corundum-type diindium trioxide, -1% biaxial strain in the (0001) plane / PBEsol / energy relative to the unstrained cell: 2.597 meV/atom / mean in-plane stress, positive in tension: -3.167 GPa
InBr (Pm-3m) / TPSS / volume: 30.5 Å³/atom [measured: InBr (Cmcm): volume 32.67 Å³/atom (diffraction)]
FeTaP2Br2 (P-6m2) / PBE / density of states within about 0.2 eV of the Fermi level: 0.522 states/eV per atom
CuZn2GaSe4 (I-42m), on the lattice of CuCd2GaSe4 / PBEsol+D3(BJ) / theoretical smallest direct gap: 0.233 eV
ordered Hf1.5Ti1.5N2 (R32), at 16 GPa / PBEsol / volume: 11.5 Å³/atom
Pb2TeS (R-3m), on the lattice of In2TeS / r2SCAN / mean distance to the nearest neighbour: 2.920 Å / mean distance from the Pb site to its 6 nearest neighbours: 2.974 Å
NbN (Fm-3m), at 1.5 GPa / PBE / density of states within about 0.2 eV of the Fermi level: 0.521 states/eV per atom
ordered SnS0.5Se0.5 (Pmm2) / PBEsol (remark: without LO-TO splitting) / highest zone-center phonon: 107 cm-1
AgTaO3 (silver tantalate) (Pm-3m) / CHGNet 0.3.0 (machine-learned potential) (remark: without LO-TO splitting) / highest zone-center phonon: 518 cm-1
ZrTa7Si8 (Pmmm) / PBEsol / density of states within about 0.4 eV of the Fermi level: 0.430 states/eV per atom
Si5Ge2Sn3 (R3m) / GFN1-xTB (tight binding) / volume: 25.4 Å³/atom
K2ReCl3Br3 (R3m) / PBE / magnetic moment: 0.33 μB/atom
AgInS2 (I4/mcm) / r2SCAN / formation energy: -0.39 eV/atom
Li4H3O3Br (P2_1/m) / HSE06@PBE / theoretical smallest direct gap: 6.151 eV
BaAl4 (I4/mmm), +3% biaxial strain in the (001) plane / r2SCAN+D3(BJ) / volume: 24.3 Å³/atom
Cs4Au6S5 (P31m), +0.5% uniaxial strain along [0001] / HSE06@PBE / theoretical smallest direct gap: 3.159 eV
Au2P3 (C2/m), -0.8% uniaxial strain along [010] / PBEsol / volume: 18.7 Å³/atom [measured: unstrained Au2P3 (C2/m): volume 18.77 Å³/atom (diffraction)]
HfNbC2 (P4/mmm) / PBE / density of states within about 0.2 eV of the Fermi level: 0.304 states/eV per atom / mean Fermi velocity: 6.992 10⁵ m/s
ZnGeN2 (zinc germanium dinitride) (R3m) / PBE+D3 / volume: 11.9 Å³/atom [measured: ZnGeN2 (Pna21): volume 11.40 Å³/atom (diffraction)]
VCo2Ge (Fm-3m) / PBE / volume: 12.0 Å³/atom
LaScB2O6 (R-3), -1.5% uniaxial strain along [11-20] / PBEsol (remark: doubtful) / hole mass (harmonic mean over directions): 1.776 m_e
CoAsO3 (R3c), +1% biaxial strain in the (0001) plane / MACE-MPA-0 (machine-learned potential) (remark: doubtful: it relaxed to a cell whose proportions differ from the given one's by over 8%) / energy relative to the unstrained cell: 1.600 meV/atom / mean in-plane stress, positive in tension: 1.810 GPa
Cs4TiSe4 (P-43m) / PBEsol / lattice constant a: 7.080 Å / density: 4.189 g/cm³ / mean distance to the nearest neighbour: 2.922 Å
Y2In3BN6 (Cm) / PBEsol / hole mass (harmonic mean over directions): 1.139 m_e
Sr2HfTiO6 (Pmm2), +1.5% biaxial strain in the (010) plane / r2SCAN+rVV10 (remark: doubtful) / hole mass (harmonic mean over directions): 1.323 m_e
CrF2 (chromous fluoride) (P4_2/mnm) / PBE (remark: not the ground state) / lattice constant a: 4.666 Å / lattice constant c: 3.541 Å / density: 3.876 g/cm³ / mean distance to the nearest neighbour: 1.979 Å [measured: CrF2 (P21/c): density 3.79 g/cm³ (298 K)]
cubic perovskite SrNbO3 / LDA / density of states within about 0.2 eV of the Fermi level: 0.234 states/eV per atom
LiScFe2O4 (P4/mmm) / AM05 / magnetic moment: 0.71 μB/atom
MnPt3 (Pm-3m), on the lattice of MnNi3 / PBEsol / density of states within about 0.2 eV of the Fermi level: 0.884 states/eV per atom / spin polarisation near the Fermi level: 34.07 % / largest spin moment on one atom: 2.837 μB [measured: unstrained MnPt3 (phase not stated): ordered moment 3.6 μB (for Mn, 77 K, atomically ordered)]
Mo2F5 (C2/c) / HSE06 (remark: not the ground state) / largest spin moment on one atom: 2.146 μB
ordered WS1.75Se0.25 (P3m1) / PBE+D3(BJ) / hole mass (harmonic mean over directions): 0.810 m_e
Pb2FeTaO6 (lead ferrotantalate) (P4/mmm) / PBEsol (remark: not the ground state) / lattice constant a: 3.943 Å / lattice constant c: 8.025 Å / density: 9.943 g/cm³ / mean distance to the nearest neighbour: 2.105 Å / shortest distance from Pb to its first shell of neighbours: 2.630 Å / longest distance from Pb to its first shell of neighbours: 3.009 Å